Crystal & Space group & Case & Method & Remark & Result & experiment \\
\hline
TaMnCo2 (211) & Fm-3m & - & r2SCAN & - & work function 4.09 eV & - \\
CuIn3Se5 & P2_1 & - & HSE06 & - & calculated least direct gap 1.05 eV; calculated band gap with spin-orbit coupling 0.98 eV & CuIn3Se5 (phase not stated): band gap 1.21 eV (ordered vacancy compound, depends on preparation) \\
Ra4GeTe2 & I-42d & - & r2SCAN+rVV10 & - & net moment 0.00 μB/atom & - \\
SbTe5 & C2 & - & r2SCAN+D4 & - & energy of formation -0.03 eV/atom & - \\
TiV2ReHg2 & P4/nmm & - & r2SCAN & - & volume 17.4 Å³/atom & - \\
CsRb3InHf2ZrSbO12 & P1 & - & r2SCAN & - & volume 17.3 Å³/atom & - \\
FrNb3O6 & R-3 & - & r2SCAN+rVV10 & - & net moment 0.00 μB/atom & - \\
Ta2Ru2SnTe (103) & I-42d & - & r2SCAN & - & surface energy 2.08 J/m2 & - \\
AlB2-type MgB2 & P6/mmm & (11-22) surface & r2SCAN+rVV10 & - & surface energy 2.19 J/m2 & - \\
BaBi2Ru8O24 & P2_1/m & - & r2SCAN+rVV10 & - & bulk modulus 95 GPa & - \\
Sc6Hf15C19 & P-3 & - & r2SCAN & - & energy of formation -0.90 eV/atom & - \\
Rh2Ge3Te3 (101) & P1 & - & r2SCAN+rVV10 & may be polar & surface energy 1.02 J/m2 & - \\
LiHgAl3Si3O12 & P-3 & - & HSE06 & - & calculated band gap 4.52 eV & - \\
VSbO5 (100) & P2_1/m & - & r2SCAN+rVV10 & - & semilocal ionisation energy 8.88 eV; semilocal electron affinity 6.44 eV & - \\
CaTe & P63/mmc & (10-11) surface & r2SCAN & - & surface energy 0.59 J/m2 & - \\
TiTa4N3 & R-3m & (01-18) surface & r2SCAN & - & work function 3.60 eV & - \\
TaIrSi & F-43m & - & r2SCAN & - & shear modulus 95 GPa; Young's modulus 250 GPa & - \\
Al7Ti7GeBO28 & P1 & NSP calculation & HSE06 & - & volume 11.5 Å³/atom & - \\
LaTiN2 (102) & P4/nmm & - & PBEsol & - & surface energy 1.33 J/m2 & - \\
BaCaMgWO6 & P1 & - & r2SCAN & - & energy of formation -2.97 eV/atom & - \\
AgF2 & I4/mcm & - & HSE06 & - & calculated least direct gap 1.08 eV; calculated band gap with spin-orbit coupling 0.93 eV & AgF2 (alpha-AgF2, Pbca): band gap 2.2 eV (ceramic, spectroscopic ellipsometry) \\
Mo2AlB2 & P4/mbm & - & r2SCAN & - & shear modulus 165 GPa; Young's modulus 412 GPa & - \\
BiTe2 & P-3m1 & (11-20) surface & r2SCAN+rVV10 & - & surface energy 0.29 J/m2 & - \\
SrPd3O4 & Pm-3n & - & r2SCAN+rVV10 & - & density 7.92 g/cm³; energy above competing phases -99 meV/atom; cohesive energy 4.69 eV/atom & - \\